When nevskite (BiSe) (space group P-3m1) (-0.75% uniaxial strain along [1-100]) is calculated with r²SCAN+D3(BJ), the volume is 29.9 Å³ per atom. In the lab, unstrained BiSe (Fm-3m) shows a volume of 26.87 Å³/atom (diffraction).

We ran PBEsol on Sc2Ag (space group I4/mmm) and found that its volume is 21.1 Å³ per atom.

When V₂CoNi₂Si₄ (space group P3m1, #156) is calculated with LDA, the volume is 12.9 Å³ per atom.

We ran PBEsol on C40 CrSi₂ (space group P6₂22, #180) and found that its volume is 11.6 Å³ per atom. When CrSi2 (P6222) is measured, the volume is 12.02 Å³/atom (diffraction).

We ran r²SCAN+rVV10 on NiV₂Se₆ (space group C2/m, #12) and found that its volume is 19.8 Å³ per atom.

We ran r2SCAN on BaSrCd2Zn2N4 (space group Amm2) and found that its volume is 17.8 Å³ per atom.

When Cu₂SnS₂Se (space group Cmc2₁, #36) is calculated with LDA, the volume is 20.3 Å³ per atom.

We ran MACE-MPA-0 (machine-learned potential) on Ta₃NbSn₂S₁₂ (space group P1, #1) and found that its volume is 23.9 Å³ per atom.

When Hg₂Sn₂S₃Te (space group Cm, #8) is calculated with r2SCAN, the volume is 26.9 Å³ per atom.

When Mn₃Se₄ (space group Fd3̄m, #227) is calculated with optPBE-vdW (remark: not the ground state), the volume is 22.7 Å³ per atom.

When double perovskite Ba₂MgUO₆ is calculated with PBEsol, the volume is 14.5 Å³ per atom.

When La2AlSi (space group Amm2) is calculated with optB88-vdW, the volume is 27.7 Å³ per atom.

We ran SevenNet-0 (machine-learned potential) on PrCuO3 (space group R-3c) and found that its volume is 11.6 Å³ per atom.

We ran PBEsol on PdF2 (space group Pa-3) and found that its volume is 12.2 Å³ per atom. Experimentally, PdF2 (P42/mnm) has a volume of 13.64 Å³/atom (diffraction).

When rock-salt LaS (space group Fm-3m) is calculated with AM05, the volume is 24.9 Å³ per atom. When it is measured, the volume is 24.24 Å³/atom (diffraction).

We ran HSE06 on Pb2Zn3S5 (space group R3m) (at 6 GPa) and found that its volume is 22.7 Å³ per atom.

When BaIrIn2 (space group Cmcm) (+1% biaxial strain in the (001) plane) is calculated with SevenNet-0 (machine-learned potential), the volume is 27.1 Å³ per atom. When unstrained BaIrIn2 (Cmcm) is measured, the volume is 25.71 Å³/atom (diffraction).

When Fe₃Ir₄Si (space group I4/mmm, #139) is calculated with r2SCAN, the volume is 13.3 Å³ per atom.

When Au₅AgSb (space group P4/mmm, #123) is calculated with PET-OMat-S (machine-learned potential), the volume is 20.2 Å³ per atom.

When CoNiCu3 (space group Imm2) (at 20 GPa) is calculated with PBEsol, the volume is 10.0 Å³ per atom.

When RuCu2Al4 (space group Cmmm) is calculated with r2SCAN, the volume is 14.3 Å³ per atom.

We ran rVV10 on C₂₂H₁₂S₄ (space group P1̄, #2) (remark: doubtful: the cell isn't fully relaxed) and found that its volume is 10.8 Å³ per atom. Experiment gives it a volume of 10.92 Å³/atom (93 K, diffraction).

We ran mBEEF on WRu (space group Pm3̄m, #221) and found that its volume is 14.7 Å³ per atom.

When V₂Fe₃Sn₃ (space group Pmmm, #47) is calculated with PBEsol, the volume is 15.1 Å³ per atom.

We ran HSE06 on Mg₂ZrPbO₆ (space group R3, #146) and found that its volume is 11.7 Å³ per atom.

We ran PET-OMat-S (machine-learned potential) on InZr3Bi5 (space group P6/mmm) and found that its volume is 32.0 Å³ per atom.

We ran WC on Ni (space group Fm3̄m, #225) and found that its volume is 10.5 Å³ per atom. In experiments on it, the volume is 10.94 Å³/atom (293 K, diffraction).

When RuRh (space group P3̄m1, #164) (uniaxial strain ∥ [112̄0]: +3%) is calculated with MACE-MPA-0 (machine-learned potential), the volume is 14.2 Å³ per atom.

When TiCo₂PtSi₅ (space group P3m1, #156) is calculated with PBEsol, the volume is 14.1 Å³ per atom.

We ran PBEsol on Fe₃NiSi₄ (space group R3, #146) (external pressure of 5 GPa) and found that its volume is 10.6 Å³ per atom.

When La₈P₃NS₃ (space group R3̄m, #166) is calculated with PBEsol, the volume is 26.4 Å³ per atom.

We ran r²SCAN+D3(BJ) on CCl3F3Si (space group C2/m) (+0.8% uniaxial strain along [100]) and found that its volume is 20.8 Å³ per atom. As measured, unstrained CCl3F3Si (C2/m) has a volume of 21.24 Å³/atom (diffraction).